First-principles data

Formula, Space group, Case, Method, Result, expt.
Ti2CO, R-3m, -, DFT-r2SCAN, theoretical density 5.14 g/cm³; energy above the convex hull of competing phases -9 meV per atom; energy of cohesion 6.91 eV atom⁻¹; Fermi-level density of states 0.41 per eV per atom, -
Hf2Bi intermetallic, P6_3/mmc, (0001) slab, DFT-PBEsol, workfunction 4.7 eV, -
PdZr12C8Sb8(0001) slab, R-3m, -, DFT-r2SCAN, workfunction 4.5 eV, -
RbSc4FeIrTe2, P4/mmm, -, DFT-r2SCAN, incompressibility 37 GPa, -
TaTi2O2N, Pm, -, DFT-r2SCAN, theoretical density 8.42 g/cm³; energy of cohesion 6.93 eV atom⁻¹; Fermi-level density of states 0.101 per eV per atom, -
Cu2KPS4, I-42m, -, HSE06+D3, net magnetic moment μ 0.0 μB/atom, -
TcSi15N31F, R3, -, DFT-r2SCAN, theoretical density 4.47 g/cm³; energy above the convex hull of competing phases 472 meV per atom; energy of cohesion 5.25 eV atom⁻¹, -
TiMoAl2Si2 (titanium molybdenum aluminum silicide), F222, compare: mixture, DFT-PBEsol, PBEsol equilibrium volume 14.48 Å³/atom; PBEsol formation energy -0.446 eV atom⁻¹, -
Li2PbGeTe4, I-42m, -, r2SCAN+rVV10, formation energy from the elements -0.5 eV atom⁻¹, -
GaSeBr(0001) slab, R3m, -, r2SCAN+rVV10, surface formation energy 0.1 J m-2, -
orthorhombic perovskite GaLaO3, -, -, DFT-r2SCAN, computed minimum direct energy gap 4.51 eV, band gap 4.4 eV
ZrSnS3 (zirconium tin sulfide), R-3, -, r2SCAN+rVV10, net magnetic moment μ 0.0 μB/atom, -
Cu7K40SbO16Se8, Fmm2, -, HSEsol, formation energy from the elements -1.2 eV atom⁻¹, -
NaCaMg4Cr4Si5O20(AsO4), I-4c2, -, r2SCANh, computed bandgap 4.6 eV, -
VAsO4, P-1, -, DFT-r2SCAN, formation energy from the elements -2.0 eV atom⁻¹, -
KLaNb4O12, Amm2, -, DFT-HSE06, computed bandgap 3.5 eV, -